DFT results

With DFT (r2SCAN), we obtain for cubic Ca3SbP (Pm-3m) a volume of 31.0 Å³/atom.
Calculations on orthorhombic zinc germanium nitride (Pna2_1) with DFT (r2SCAN) yield a volume of 11.3 Å³/atom. When it is measured, the volume is 11.40 Å³/atom (diffraction).
Calculations on ZrNb2C2 (C2/c) with DFT (r2SCAN) yield a volume of 13.9 Å³/atom.
With DFT (r2SCAN), we obtain for trigonal Y2ZrN3 (P-3m1) a volume of 13.6 Å³/atom.